At the PET-OMATPES (a learned potential that was trained on r2SCAN), at its own relaxed structure and not DFT's level, pyrophanite (MnTiO$_{3}$) shows a volume of 11 Å^3/atom. As measured, it has a volume of 10.89 Å³/atom (diffraction).
According to revTPSS, Re$_{2}$C (space group P6$_{3}$/mmc, no. 194) has a volume of 11 Å^3/atom.